| Formula | Space group | Case | Theory | Result | measured |
|---|---|---|---|---|---|
| ZrO2 | Pca2_1 | -2% (001) biaxial strain | LDA (VWN) | calculated VBM–CBM gap 3.78 eV | unstrained ZrO2 (P21/c): band gap 5.5 eV |
| CrVO4 | I4_1md | +2.25% shear, axes [100] and [001] | SevenNet-0 (machine-learned potential) | energy difference ΔE with respect to the unstrained lattice -0.504 meV per atom; shear stress τ 0.869 GPa | - |